When orthorhombic VMn$_{2}$Co$_{3}$Ge$_{3}$ [Amm2] is calculated with DFT (PBEsol), the phonon-limited resistivity at 300 K along the best direction is 82.14 μΩ cm, the mean spin polarisation of a current that phonons alone scatter is 24 %, the size of the mean spin polarisation of a current that phonons alone scatter is 24 % and the largest spin polarisation along any direction of a current that phonons alone scatter is 71 %.
We ran DFT (r2SCAN) on a (100) slab of cubic LuYCo$_{4}$ [F-43m] and found that its surface energy is 1.68 J/m².
We ran Boltzmann equation in r²SCAN on monoclinic ThRu$_{4}$As$_{10}$P$_{2}$ [C2/m] (temperature: 300) and found that its mean lattice thermal conductivity in r2SCAN at 300 K is 5.21 W/(m K), its lattice thermal conductivity in its worst direction at 300 K by the Boltzmann equation in r2SCAN is 4.98 W/(m K), its ratio of the best direction's lattice thermal conductivity to the worst's at 300 K by the Boltzmann equation in r2SCAN is 1.08, its mean width of the phonons, as a share of their frequency, in r2SCAN at 300 K is 0.6 % and its share of the lattice thermal conductivity that is tunnelling between modes at 300 K by the Boltzmann equation in r2SCAN is 3.69 %.
We ran r²SCAN+U on orthorhombic Cs$_{2}$Cu$_{2}$W$_{3}$O$_{12}$ [P2$_{1}$2$_{1}$2$_{1}$] (remark: the magnetic order is undecided) and found that its largest atomic moment is 0.77 μB, its magnetisation is 0.00 T and its lead of parallel spins over the best other order is -1 meV per magnetic atom.
We ran DFT (PBEsol) on trigonal Ca$_{3}$N [P-3m1] and found that its energy of formation is -0.60 eV per atom.
We ran DFT (r2SCAN) on monoclinic Sr$_{4}$La$_{5}$C$_{18}$ [C2/m] and found that its least plasma energy over polarisations is 2.87 eV, its ratio of the second-greatest to the greatest of the three principal plasma energies is 0.91, its share of sunlight that a flat surface absorbs is 46 %, its transmittance of daylight through a film 10 nm thick is 94 %, its plasmonic quality −ε1/ε2 at 633 nm is 1.83 and its reflectance at 633 nm is 44 %.
When the (100) surface of Sr4Ag2HgCd3V6O24 [P1] is calculated with DFT (r2SCAN) (remark: perhaps lowered by a distortion), the surface energy is 0.49 J/m².
When monoclinic ordered Mg$_{0.25}$Cd$_{0.25}$Zn$_{0.5}$Sb [P2$_{1}$] (temperature: 900, bands: hse06, carriers: holes, doping: 19) is calculated with strained cells' levels (r²SCAN, without spin-orbit coupling), the holes' deformation potential is 1.4 eV.
We ran DFT (r2SCAN) on tetragonal Cr$_{3}$Si$_{4}$ [I4/mmm] and found that its energy of formation is -0.19 eV per atom.
When trigonal GeSi$_{2}$As [P-3m1] is calculated with r²SCAN+D4, the shear modulus is 35 GPa and the Young's modulus is 84 GPa.
We ran DFT (r2SCAN) on a (210) slab of orthorhombic ordered Ge$_{0.25}$Si$_{0.75}$ [Pna2$_{1}$] and found that its surface energy is 1.30 J/m².
We ran r²SCAN+rVV10 on triclinic TlH$_{2}$PO$_{4}$ [P-1] and found that its bulk modulus is 28 GPa.
We ran r²SCAN+rVV10 on a (110) slab of orthorhombic ordered In$_{0.8}$Ga$_{0.2}$N [Cmc2$_{1}$] and found that its surface energy is 1.79 J/m².
We ran DFT (r2SCAN) on trigonal NbBe$_{2}$C$_{2}$ [P-3m1] and found that its phonon-limited resistivity at 300 K along the best direction is 23.65 μΩ cm, its ratio of the highest to the lowest resistivity by direction is 1.28, its phonon-limited resistivity at 77 K by Ziman's formula in r2SCAN is 3.03 μΩ cm, its rise of the phonon-limited resistivity with temperature at 300 K in r2SCAN is 0.420 % per K, its Drude lifetime of the electrons at 300 K in r2SCAN is 6.1 fs and its plasma energy in r2SCAN is 5.59 eV.
When a (10-2) slab of monoclinic NaAlSi$_{6}$O(CN$_{2}$)$_{4}$N$_{6}$ [P2$_{1}$] is calculated with DFT (r2SCAN), the surface energy is 1.19 J/m².
We ran DFT (r2SCAN) on monoclinic BaGeSi [P2$_{1}$/m] and found that its net moment is 0.00 μB per atom.
We ran DFT (r2SCAN) on rhombohedral Hf$_{2}$Zr$_{2}$CN$_{3}$ [R-3m] and found that its ratio of the second-greatest to the greatest of the three principal plasma energies is 1, its share of sunlight that a flat surface absorbs is 23 %, its transmittance of daylight through a film 10 nm thick is 76 %, its plasmonic quality −ε1/ε2 at 532 nm is 2.03, its reflectance at 532 nm is 69 % and its contrast of the reflectance between polarisations at 532 nm is 8 points.
As measured, Cr2O3 (R-3c) has a refractive index of 2.5 (eskolaite, approximate value). When Cr2O3 [R-3c] (gap: own, wavelength: 193, thickness: 500) is calculated with r²SCAN with independent particles and r²SCAN's gap, at long wavelengths, the long-wave refractive index by independent particles is 2.56 and the long-wave birefringence by independent particles is 0.052.
When rhombohedral BaSiO$_{3}$ [R-3m] is calculated with Boltzmann equation in r²SCAN, the share of the lattice thermal conductivity that is tunnelling between modes at 300 K by the Boltzmann equation in r2SCAN is 15.12 %, the ratio of the best direction's lattice thermal conductivity to the worst's at 300 K by the Boltzmann equation in r2SCAN is 1.76, the lattice thermal conductivity in its worst direction at 300 K by the Boltzmann equation in r2SCAN is 3.33 W/(m K), the mean width of the phonons, as a share of their frequency, at 300 K by the Boltzmann equation in r2SCAN is 5.30 %, the mean lattice thermal conductivity at 300 K by the Boltzmann equation in r2SCAN is 4.18 W/(m K) and the mean lattice thermal conductivity in r2SCAN at 300 K in grains of 20 nm is 2.3 W/(m K).
We ran r²SCAN+DMFT at 600 K with a fixed double counting on Al6Fe6Tm [No. 71] and found that its resistivity's change with a tenth of the assumed scattering rate is 8 %, its paramagnet's power factor at 600 K by DMFT is 0.0 μW/(cm K²) and its paramagnet's electronic thermal conductivity at 600 K by DMFT is 10.9 W/(m K).
We ran DFT (r2SCAN) on hexagonal NdZn$_{4}$Ge [P-6m2] (remark: 4f moments left out) and found that its net moment is 0.00 μB per atom.
We ran DFT (r2SCAN) on the (11-20) surface of SrHgZn4 [P-6m2] and found that its work function is 3.66 eV.
When a (221) slab of cubic KTeO$_{3}$ [Fm-3m] is calculated with DFT (r2SCAN) (remark: may be polar), the surface energy is 0.49 J/m².
Experimentally, TeO2 (P41212) has an optical gap of 3.69 eV (from a Tauc plot for an indirect gap, at room temperature, by diffuse reflectance, on a powder). We ran HSE06+D3 on orthorhombic TeO$_{2}$ [Fdd2] and found that its calculated band gap is 4.39 eV.